First-principles data

formula, space group, system, theory, average volume per atom [Å³/atom], experimental value
NiTi2, I4/mmm, -, r2SCAN, 14.4, NiTi2 (Fd-3m): volume 15.11 Å³/atom (diffraction)
BMg3N3, P63/mmc, +1.5% uniaxial strain along [1-100], PBEsol, 12.5, unstrained BMg3N3 (P63/mmc): volume 12.46 Å³/atom (diffraction)
In7Sn2, P-31m, -, HSE06, 26.8, -
Mo7Ti, P4/mmm, -, SCAN+rVV10, 15.5, -